Simulation summary

Task: estimate the DFT-r2SCAN result for cubic BaMoO₃.
Answer: average volume per atom 13.3 Å^3/atom

Task: estimate the r²SCAN+rVV10 result for CrSb2S4I (C2/m).
Answer: average volume per atom 24.4 Å^3/atom

Q: What does DFT-r2SCAN give for LiNbAs (Pnma)?
A: The average volume per atom is 15.2 Å^3/atom.

Q: What does r²SCAN+rVV10 give for the Ti-Au-Al compound TiAuAl (P6₃/mmc, hexagonal)?
A: The average volume per atom is 16.2 Å^3/atom.

Q: What does DFT-r2SCAN give for Zn₂SeS (P-4m2, tetragonal)?
A: The average volume per atom is 21.1 Å^3/atom.

Task: estimate the DFT-r2SCAN result for Ag₃P₁₆I₃ (Pmn2₁, orthorhombic).
Answer: average volume per atom 25.6 Å^3/atom

Q: What does DFT-r2SCAN give for BaTiO₃ (barium titanium oxide) (Cmc2₁, orthorhombic)?
A: The average volume per atom is 13.0 Å^3/atom.
In experiments on BaTiO3 (R3m), the volume is 12.84 Å³/atom (diffraction).

Q: What does DFT-r2SCAN give for Hf₂ZnB₂ (hafnium zinc boride) (P-6m2, hexagonal)?
A: The average volume per atom is 13.8 Å^3/atom.

Q: What does DFT-PBE give for Y6C3I7 (Cm)?
A: The average volume per atom is 30.1 Å^3/atom.

Task: estimate the DFT-r2SCAN result for KTlSn2O3 (Cm).
Answer: average volume per atom 21.9 Å^3/atom

Task: estimate the rev-vdW-DF2 result for beta-AuSe.
Answer: average volume per atom 23.4 Å^3/atom
Experimentally, it has a volume of 23.02 Å³/atom (diffraction).

Q: What does DFT-HSE06 give for Zn₃SiO₅ (R3m, rhombohedral)?
A: The average volume per atom is 14.6 Å^3/atom.